DFT results

With PBE, we obtain for lanthanum antimonide (La2Sb) (I4/mmm) (under biaxial strain of +2% in the (001) plane) a strain normal to the (001) plane of -1.306 %. With PET-MAD-S 1.6 (machine-learned potential), we obtain for TaTi4C5 (R-3m) (-0.75% biaxial strain in the (0001) plane) an energy relative to the unstrained cell of 1.897 meV/atom and a mean in-plane stress, positive in tension of -3.886 GPa. Calculations on indium gallium aluminum nitride (InGaAlN3) (P3m1) with PBEsol yield an electron effective mass of 0.13 m_e. Calculations on PtGe2 (I4/mmm) with PBE yield a volume of 17.5 Å³/atom. Experiment gives PtGe2 (Pnnm) a volume of 17.39 Å³/atom (diffraction).